Crystal & Symmetry & System & Method & Remark & Volume per atom [Å³/atom] & observed \\
\hline
LiS$_2$Sb & Pnma, no. 62 & - & SevenNet-0+D3(BJ) (machine-learned potential) & - & 21.2 & - \\
B$_4$N$_3$P & Pm, no. 6 & - & PET-OMat-S (machine-learned potential) & - & 7.3 & - \\
CNZr$_8$ & Fm$\bar{3}$m, no. 225 & - & OFR2 & - & 19.1 & - \\
BiCaMg$_2$N & P4/mmm, no. 123 & - & LDA & - & 18.2 & - \\
HfPtSe$_6$Sn & R3, no. 146 & under biaxial strain of -1.2% in the (0001) plane & r²SCAN+D3(BJ) & - & 24.5 & - \\
Sn & P-62m & - & LAK & - & 30.2 & Sn (I41/amd): volume = 27.05 Å³/atom (diffraction) \\
AuSr$_2$ & Pnnm, no. 58 & - & r2SCAN & - & 41.5 & - \\
ordered Cs$_{0.5}$Li$_{0.5}$I & P4/nmm, no. 129 & [001] axis strained uniaxially by +3% & PET-OMat-S (machine-learned potential) & - & 44.4 & - \\
Bi$_2$O$_7$Si$_2$ & C2/m, no. 12 & pressurized to 12 GPa & r²SCAN+D3(BJ)-ATM & - & 11.8 & - \\
β-W & - & under biaxial strain of -1.5% in the (001) plane & AM05 & - & 15.3 & unstrained W (Pm-3n): volume = 16.42 Å³/atom (diffraction) \\
MoTaW$_2$ & Fm$\bar{3}$m, no. 225 & - & PBEsol & - & 16.0 & - \\
CuIr$_2$Mo & P4/mmm, no. 123 & - & OFR2 & - & 13.8 & - \\
Cs2MoF5 & P4/mmm & +1.5% biaxial strain in the (001) plane & HSE06 & not the ground state & 24.4 & - \\
Pd & R$\bar{3}$m, no. 166 & - & r²SCAN+rVV10 & - & 14.8 & Pd (Fm-3m): volume = 14.75 Å³/atom (diffraction) \\
CuInSTe & I2$_1$2$_1$2$_1$, no. 24 & - & r2SCAN & - & 25.5 & - \\
GaRhSr & P4/nmm, no. 129 & - & r²SCAN+SOC & - & 23.9 & - \\